According to r2SCAN, Ru₂Pd₄NiPtGe₄ in I4̄2m has an enthalpy of formation of -0.28 eV atom⁻¹.
According to GAM, ScInZr₄N₆ in C2/m has an enthalpy of formation of -0.76 eV atom⁻¹.
According to SCAN+rVV10, Sc₂SbTe in R3m has an enthalpy of formation of -1.12 eV atom⁻¹.
At the vdW-DF2 level, In2Al4N3As3 in P3m1 shows an enthalpy of formation of -0.35 eV atom⁻¹.
According to PET-MAD-S 1.6 (machine-learned potential), BaInSb in P3m1 has an enthalpy of formation of -0.85 eV atom⁻¹.
According to r2SCAN, A-type yttrium oxide has an enthalpy of formation of -3.88 eV atom⁻¹. Measurements on Y2O3 (cubic, Ia-3) find a formation enthalpy of -1905 kJ/mol (thermochemical tables).
According to LDA, Na2TlInBr4 in P2/m (remark: doubtful: it includes the strain energy of another functional's geometry) has an enthalpy of formation of -1.30 eV atom⁻¹.
According to r2SCAN, MnCo₄Tl₂In in Pmmm (remark: doubtful) has an enthalpy of formation of 0.36 eV atom⁻¹.
According to HSE06, TaHf₃C₄ in Pm3̄m (remark: doubtful: it includes the strain energy of another functional's geometry) has an enthalpy of formation of -1.01 eV atom⁻¹.
According to HSE06, K₂Na₂Cu₄TeSe₃ in Cm has an enthalpy of formation of -0.78 eV atom⁻¹.
At the vdW-DF2 level, AlGa₃O₄F₄ in P6̄m2 shows an enthalpy of formation of -2.58 eV atom⁻¹.
At the PET-MAD-S 1.6 (machine-learned potential) level, Ag₂Ru₅ in I4/mmm shows an enthalpy of formation of 0.24 eV atom⁻¹.
According to PBEsol, Pt₂LiB in P3̄m1 has an enthalpy of formation of -0.28 eV atom⁻¹.
According to HSE06, HfScTa₂Ga₂ in Imma has an enthalpy of formation of -0.42 eV atom⁻¹.
At the HSE06 level, CaLa₂ZrO₆ in R3̄ (remark: doubtful: it includes the strain energy of another functional's geometry) shows an enthalpy of formation of -3.50 eV atom⁻¹.
According to LDA, Zr₃Rh₂NiGa₃ in P6̄2m (remark: doubtful: it includes the strain energy of another functional's geometry) has an enthalpy of formation of -0.81 eV atom⁻¹.